DFT results

We ran DFT-r2SCAN on 3R-TiLiS2 (space group R-3m) and found that its cell volume per atom is 16.2 A^3/atom. Experimentally, TiLiS2 (P-3m1) has a volume of 16.03 Å³/atom (diffraction).
We ran r2SCAN+rVV10 on 1T-HfSe2 and found that its cell volume per atom is 25.2 A^3/atom.
When Ga2OF4 (space group Cc) is calculated with DFT-PBEsol, the cell volume per atom is 10.8 A^3/atom.
When WO3 (space group Pnma) is calculated with r2SCAN+rVV10, the cell volume per atom is 12.2 A^3/atom. Experiment gives WO3 (P21/c) a volume of 13.22 Å³/atom (diffraction).
We ran DFT-r2SCAN on Al3YGe3 (space group R-3) and found that its cell volume per atom is 21.9 A^3/atom.
We ran DFT-r2SCAN on GdB3O6 (space group P-6c2) and found that its cell volume per atom is 16.3 A^3/atom. In experiments on GdB3O6 (C2/c), the volume is 9.81 Å³/atom (diffraction).
We ran r2SCAN+rVV10 on GaZnLaSrSbAsO2 (space group R3m) and found that its cell volume per atom is 21.7 A^3/atom.
When Al3Cu2 (space group P6_3/mmc) is calculated with DFT-r2SCAN, the cell volume per atom is 15.5 A^3/atom.
When In7BiSb2Te6 (space group C2) is calculated with DFT-r2SCAN, the cell volume per atom is 36.5 A^3/atom.
When CoNi5Na2O12 (space group P2/m) is calculated with r2SCAN+U, the cell volume per atom is 11.3 A^3/atom.
When Hg2Ag2AsI2Br (space group P-4m2) is calculated with DFT-r2SCAN, the cell volume per atom is 33.7 A^3/atom.
We ran r2SCAN+rVV10 on PdCs2P2 (space group Cmcm) and found that its cell volume per atom is 31.1 A^3/atom.
When Ta3C2N (space group R-3m) is calculated with DFT-r2SCAN, the cell volume per atom is 10.9 A^3/atom.
When Al4Bi4SrBa7O24 (space group P-43m) is calculated with DFT-r2SCAN, the cell volume per atom is 13.3 A^3/atom.
We ran r2SCAN+rVV10 on Cd2Cs2Te3 (space group C2/c) and found that its cell volume per atom is 40.6 A^3/atom.
We ran DFT-HSE06 on BaAs2O6 (space group P-31m) and found that its cell volume per atom is 13.4 A^3/atom.